{"formula": "hexagonal GeSb4Te7", "sg": "P-3m1", "case": "-0.75% uniaxial strain along [11-20]", "xc": "rVV10", "energy relative to the unstrained cell [meV/atom]": 0.309, "uniaxial stress, positive in tension [GPa]": -0.397}
{"formula": "HgZn4Te5", "sg": "#160", "case": "under an applied pressure of 0.5 GPa", "xc": "hybrid DFT (HSE06)", "lowest optical phonon at the zone centre (negative if imaginary) [cm⁻¹]": 22.92}
{"formula": "TiNb2B4", "sg": "Immm", "xc": "HSEsol", "volume [Å³ per atom]": 9.9}
{"formula": "CaAgSbO4", "sg": "#82", "xc": "vdW-DF-cx", "remark": "doubtful: it relaxed to a cell whose proportions differ from the given one's by over 8%", "electron effective mass [electron masses]": 0.46}
{"formula": "GaAl2N3", "sg": "#119", "case": "uniaxial strain ε = +2.4% along [100]", "experimental value": "GaAl2N3 (alloy, P63mc): band gap 4.87 eV (film, optical transmittance and reflectance)", "xc": "B3LYP", "computed smallest direct gap [eV]": 4.939}
{"formula": "Mg2Cd2ZnS5", "sg": "Imm2", "xc": "PET-MAD-S 1.6 (machine-learned potential)", "formation energy [eV per atom]": -1.20}
{"formula": "Na2MgSiSe4", "sg": "#121", "xc": "r2SCAN+D4", "formation energy [eV per atom]": -1.11}
{"formula": "MgMnNi4Au2N2", "sg": "I4/mmm", "case": "-2% biaxial strain in the (100) plane", "xc": "MACE-MPA-0 (machine-learned potential)", "remark": "not the ground state; without LO-TO splitting", "highest zone-center phonon [cm⁻¹]": 585}
{"formula": "Pb7S5SeTe", "sg": "#160", "xc": "DFT (r2SCAN)", "lowest optical phonon at the zone centre (negative if imaginary) [cm⁻¹]": 11.70}
{"formula": "SnGeSi4", "sg": "#119", "case": "(001) plane strained biaxially by -0.75%", "xc": "DFT (PBEsol)", "energy relative to the unstrained cell [meV/atom]": 1.160, "mean in-plane stress, positive in tension [GPa]": -1.062}
{"formula": "Ba2LaTaO6", "sg": "#148", "case": "(10-10) plane strained biaxially by -2.4%", "xc": "DFT (PBEsol)", "energy relative to the unstrained cell [meV/atom]": 9.004, "mean in-plane stress, positive in tension [GPa]": -4.287}
{"formula": "AgGaCl3Br", "sg": "P1", "xc": "DFT (PBEsol)", "bulk modulus [GPa]": 6}